Calculated properties

| formula | symmetry | system | method | remark | result | experiment |
|---|---|---|---|---|---|---|
| MoWS$_{4}$ | - | 2D sheet, +1.5% in-plane uniaxial strain perpendicular to the shortest lattice vector, other dimensions fixed | revPBE+SOC | - | ionization energy 5.65 eV | - |
| monoclinic CuSO$_{3}$ | P2$_{1}$/m | - | MACE-MPA-0+D3(BJ) (machine-learned potential) | - | formation energy -0.74 eV per atom | - |
| GeBi$_{2}$Te$_{4}$ | - | 2D sheet | DFT (PBEsol) | - | calculated band gap 0.93 eV | - |
| clinopyroxene magnesium metagermanate | - | - | rigid-ion Morse (force field) | - | volume 11.6 Å³ per atom | volume 10.88 Å³/atom (293 K, diffraction) |
| tetragonal PbZnAg$_{2}$S$_{4}$ | I$\bar{4}$2m | - | DFT (PBEsol) | doubtful | density of states within about 0.2 eV of the Fermi level 0.273 states/eV per atom | - |
| GdAs | Fm-3m | - | LDA (VWN) | - | magnetic moment 3.49 μB per atom | - |
| trigonal GeSiO$_{4}$ | P312 | - | LAK | - | electron effective mass 0.53 electron masses | - |
| rock-salt indium monoarsenide | - | - | DFT (PBEsol) | - | volume 22.6 Å³ per atom | InAs (F-43m): volume 27.79 Å³/atom (diffraction) |
| Bi3V3N8 | Pm | +1.2% uniaxial strain along [100] | SevenNet-0 (machine-learned potential) | doubtful: it relaxed to a cell whose proportions differ from the given one's by over 8% | energy relative to the unstrained cell 0.172 meV/atom; uniaxial stress, positive in tension 0.254 GPa | - |
| orthorhombic MoW$_{2}$Si$_{6}$ | C222 | uniaxial strain ε = +1% along [001] | CHGNet 0.3.0 (machine-learned potential) | - | energy relative to the unstrained cell 0.384 meV/atom; uniaxial stress, positive in tension 0.945 GPa | - |
| La2MnAlO6 | P4/mmm | at 5 GPa | PET-OMat-S (machine-learned potential) | - | volume 11.3 Å³ per atom | - |
| cubic GaTa$_{3}$ | Pm$\bar{3}$n | - | DFT (PBEsol) | - | volume 17.0 Å³ per atom | - |
| KSbO3 | R-3 | +2.25% shear strain between [0001] and [11-20] | DFT (PBE) | - | calculated smallest direct gap 2.839 eV | - |
| monoclinic bismuth(I) chloride (BiCl) | C2/m | - | HSE06@PBE | - | calculated smallest direct gap 0.959 eV | - |
| rhombohedral ZnPbSiS$_{4}$ | R3m | (0001) plane strained biaxially by -1% | PBE+D3(BJ) | - | volume 21.8 Å³ per atom | - |
| monoclinic V$_{2}$TaNbO$_{8}$ | Pm | (001) plane strained biaxially by +1.5% | DFT (PBE) | - | magnetic moment 0.33 μB per atom | - |